Computed values

- arsenopyrite iron arsenic sulfide, (010)-oriented surface, slab thickness = 8.4 Å: GGA-PBEsol (remark: doubtful) mean nearest-neighbour distance 2.183 Å, film thickness (nucleus to nucleus) 7.155 Å, shortest interatomic contact 2.082 Å
- InAs (indium arsenide), slab model of the (110) surface, ca. 9 Å thick, outermost arsenic exchanged for nitrogen: GGA-PBEsol mean nearest-neighbour distance 2.293 Å, thickness t measured between outermost atomic centres 5.274 Å, distance from a substituted site to the nearest host atom in the film 2.121 Å
- Co4GeSi3 [Amm2]: LAK net magnetization 0.3 μB per atom
- MnP-type NiSi [Pnma]: r²SCAN+rVV10 atomic volume 12 Å³ per atom; vs experiment: volume 12.10 Å³/atom (diffraction)
- monoclinic InAlO3 [Cm]: GGA-PBEsol crystallographic density Dx 5.678 g/cc, mean nearest-neighbour distance 1.896 Å, a 12.05 Å, lattice parameter b 3.136 Å, c-axis length 5.911 Å, angle between the a and c axes of the conventional cell 96.12 deg
- AlB2-type chromium diboride [P6/mmm]: GGA-PBEsol net magnetization 0.2 μB per atom
- tetragonal NbOCl3 (niobium oxytrichloride) [P-421m], nitrogen substituting for oxygen (N_{O}), 25% N substitution: r²SCAN+D3(BJ) M_tot per cell 0.999 μ_B, largest atomic spin magnetic moment 0.680 μ_B
- CdI2-type magnesium iodide [P-3m1]: HSE06@PBE theoretical bandgap 4.5 eV